Computed values

Task: estimate the WC result for intermetallic WMnFeZn [F-43m] (fixed WMnFeAl cell).
Answer: magnetic moment per atom 0.2 μB/atom

Task: estimate the GGA-PBEsol result for Hf2Mn3Fe [R-3m].
Answer: spin polarisation near the Fermi level 8.34 % and maximum site-projected spin moment 1.513 Bohr magnetons

Task: estimate the rev-vdW-DF2 result for W2Mo2S2Te5Se [Cm] (+1.5% biaxial strain in the (001) plane).
Answer: atomic volume 24 Å³/atom

Task: estimate the HSE result for RbKC2O2 [Cmcm] (-1.5% uniaxial strain along [010]).
Answer: calculated E_g 3.5 eV

Q: What does r²SCAN+rVV10 give for Cr2Cu5Ni [I4/mmm]?
A: The density of electronic states g(E) within roughly 0.2 eV on either side of the Fermi level is 0.409 states/eV per atom, the spin polarisation near the Fermi level is 43.18 % and the maximum site-projected spin moment is 3.464 Bohr magnetons.

Task: estimate the optPBE-vdW result for C6H16O4P2 [P-1] (remark: doubtful).
Answer: hole effective mass (harmonic mean over directions) 1.839 m_0

Task: estimate the HSE result for intermetallic HfTiNbPb [P4mm].
Answer: C13 88.25 GPa, C33 184.4 GPa, C44 70.13 GPa, ν (Hill average) 0.302, longitudinal acoustic velocity (polycrystalline average) 4.292 km s⁻¹ and transverse acoustic velocity v_T in polycrystalline form 2.285 km s⁻¹

Q: What does DFT-LDA give for intermetallic SrZn3Ga [I4mm] (+1.5% (110) biaxial strain, out-of-plane dimension fixed)?
A: The calculated E_g is 0.0 eV.

Task: estimate the r²SCAN result for rhodium iron nickel oxide (RhFeNi2O6) [R3] (R3 site ordering, fraction of unlike pairs = 50%).
Answer: density of electronic states g(E) within roughly 0.4 eV on either side of the Fermi level 0.342 states/eV per atom, spin polarisation near the Fermi level 89.96 %, maximum site-projected spin moment 4.000 Bohr magnetons and E_rel (reference: R3 ordering, 100% unlike pairs) 3.740 meV per atom

Task: estimate the MACE-MPA-0 (machine-learned potential) result for ordered Mg0.5Hg0.25Zn0.25S [Cm].
Answer: softest optical mode frequency at q = 0 (negative if unstable) 37.84 cm⁻¹

Q: What does GGA-PBEsol give for ordered Hg0.75Zn0.25S [Amm2] (remark: without LO-TO splitting)?
A: The highest phonon wavenumber at q = 0 (without LO–TO splitting) is 301 cm⁻¹.

Task: estimate the DFT-LDA result for intermetallic TiNb2PtCu6 [P4mm].
Answer: E_f -0.1 eV atom⁻¹

Q: What does r²SCAN give for strontium orthogermanate (Sr2GeO4) [I4/mmm]?
A: The atomic volume is 13 Å³/atom.

Q: What does HSE06+D3 give for Bi2OS2 [P4/nmm] (at 8 GPa)?
A: The calculated lowest direct band-gap energy E_dir is 1.143 eV.
In the lab, Bi2OS2 (P4/nmm) shows an optical gap of 0.99 eV (from a Tauc plot that assumes a direct transition, at an unstated temperature, by diffuse reflectance, on a powder).

Task: estimate the GGA-PBEsol result for lithium calcium zirconium arsenide (Li2CaZrAs4) [P4mm] (-0.75% equibiaxial strain in (110)).
Answer: density of electronic states g(E) within roughly 0.2 eV on either side of the Fermi level 0.330 states/eV per atom, strain energy 0.914 meV per atom and average in-plane stress (tensile positive) -0.998 GPa

Task: estimate the PET-OMat-S (machine-learned potential) result for intermetallic NbIrAgAl [P4_2/mmc].
Answer: K_0 177 GPa

Task: estimate the r²SCAN result for PdNi [Cmcm] (no spin).
Answer: calculated E_g 0.0 eV

Task: estimate the r²SCAN result for gallium(III) arsenate (GaAsO4) [P2_1/c].
Answer: average distance from the Ga site to its 6 nearest neighbors 1.968 Å

Task: estimate the GGA-PBEsol result for CaO6SeTi [P312].
Answer: softest optical mode frequency at q = 0 (negative if unstable) 96.46 cm⁻¹, mean electronic dielectric constant ε_∞ 4.476, mean long-wavelength refractive index 2.116 and birefringence (n_e − n_o) -0.427

Q: What does B3PW91 give for beta-indium(II) selenide (+2.4% shear, axes [1-100] and [11-20])?
A: The calculated E_g is 1.6 eV.
Experiment gives unstrained InSe (P63/mmc) a band gap of 1.27 eV (300 K, optical absorption).

Q: What does r²SCAN-L give for lead tin zinc selenide (PbSnZnSe3) [Imm2]?
A: The density of electronic states g(E) within roughly 0.2 eV on either side of the Fermi level is 0.055 states/eV per atom.

Task: estimate the SCAN+rVV10 result for Ru3GaGe2 [P63/mmc].
Answer: density of electronic states g(E) within roughly 0.4 eV on either side of the Fermi level 1.162 states/eV per atom

Q: What does vdW-DF3-opt2 give for copper bismuth telluride (CuBiTe3) [Cmc2_1]?
A: The E_f is 0.0 eV atom⁻¹.

Task: estimate the AM05 result for scandium gallium arsenide (Sc5GaAs6) [P4/mmm].
Answer: density of electronic states g(E) within roughly 0.4 eV on either side of the Fermi level 0.252 states/eV per atom

Task: estimate the HSE result for intermetallic MgIr2Sn2 [Pmmn] (remark: doubtful: it includes the strain energy of another functional's geometry).
Answer: E_f -0.4 eV atom⁻¹

Q: What does optB88-vdW give for iridium nickel germanide (IrNi7Ge4) [P-3m1] (remark: doubtful: it includes the strain energy of another functional's geometry)?
A: The E_f is -0.2 eV atom⁻¹.

Q: What does r²SCAN give for ordered Hf0.5Zr0.5NbGa [P4/nmm]?
A: The calculated E_g is 0.0 eV.

Q: What does r²SCAN give for intermetallic FeCoPt5 [R3m] (+1% uniaxial strain parallel to [0001])?
A: The magnetic moment per atom is 1.0 μB/atom.

Task: estimate the rev-vdW-DF2 result for monoclinic Ba2BiO6Ta (-1% uniaxial strain parallel to [100]).
Answer: calculated lowest direct band-gap energy E_dir 2.617 eV
In experiments on Ba2BiO6Ta (R-3), the band gap is 3.2 eV (film, 40 nm, optical absorption).

Q: What does r²SCAN50 give for silver uranium oxide (Ag2UO4) [Cmmm]?
A: The calculated lowest direct band-gap energy E_dir is 5.904 eV.

Task: estimate the HSE result for cobalt chromium selenide (CoCr2Se4) [C2/m] (+3% (001) biaxial strain, out-of-plane dimension fixed).
Answer: magnetic moment per atom 1.0 μB/atom

Task: estimate the GGA-PBEsol result for intermetallic CoNi2CuSn4 [P3m1].
Answer: atomic volume 17 Å³/atom